Compound, Symmetry, Case, Method, Remark, Result, observed
Rh3CuIn4, P4/mmm, -, DFT (r2SCAN), without LO-TO splitting, highest phonon wavenumber at q = 0 (without LO–TO splitting) 188 cm-1, -
ordered PbS0.2Se0.6Te0.2, R3m, -, PET-OMat-S (machine-learned potential), -, lowest zone-center optical phonon frequency (negative if imaginary) 14.02 cm-1, -
ZrAl2Ga, I4/mmm, -, hybrid DFT (HSE06), -, cell volume per atom 17.5 A^3/atom, -
irarsite (IrAsS), P2_13, -, DFT (r2SCAN), -, calculated density 10.13 g cm⁻³; nearest-neighbor distance averaged over all atoms 2.347 Å; a-axis lattice constant 5.811 Å; average distance from the As site to its 4 nearest neighbors 2.409 Å, "IrAsS (pyrite-type derivative): density = 10.23 g/cm³ (298 K, X-ray density)"
IrNiGe, P4/nmm, -, r²SCAN+rVV10, -, cell volume per atom 13.0 A^3/atom, -
ruthenium monosilicide, Pnma, -, v2-sregTM, -, DOS within ~0.2 eV of EF 0.674 states/eV per atom, -
GdCuMnGe2, I-4m2, -3.6% biaxial strain in the (100) plane, r²SCAN+SOC, -, magnetization M 2.14 μB/atom, -
NiAs-type palladium monotelluride, -, +2.4% biaxial strain in the (10-10) plane, DFT-LDA, -, cell volume per atom 21.0 A^3/atom, unstrained PdTe (P63/mmc): volume = 21.17 Å³/atom (diffraction)
BaIrZnIn, R3m, -, hybrid DFT (HSE06), -, calculated bandgap energy 0.00 eV, -
Pb5SSe2Te2, R3m, -, TASK, doubtful, conduction-band effective mass 0.18 m0, -
CoNiAl4, P4/mmm, -, PBEsol+DMFT, -, largest local d moment surviving at long times in the paramagnet 0.159 μ_B; largest instantaneous d-shell magnetic moment 1.314 μ_B; quasiparticle mass enhancement factor m*/mb 1.200, -
yttrium nitride, P6_3/mmc, -, LAK, doubtful: it includes the strain energy of another functional's geometry, ΔEf -1.83 eV/atom, "YN (fcc, Fm-3m): formation enthalpy = -71.5 kcal/mol (298 K)"
MgY2HfO6, R3, -, hybrid DFT (HSE06), -, ΔEf -3.48 eV/atom, -
ordered In0.75Al0.25P0.5Sb0.5, Pmm2, -, rSCAN, -, calculated bandgap energy 0.44 eV, -
CaIr2O6, P-31m, -, HSE12s, -, calculated bandgap energy 0.00 eV, -
Hf2BSe, R3m, -, DFT (r2SCAN), -, product of resistivity and electron mean free path in the ab plane 13.34 10⁻¹⁶ Ω m²; ρ × λ parallel to the c axis 47.06 10⁻¹⁶ Ω m², -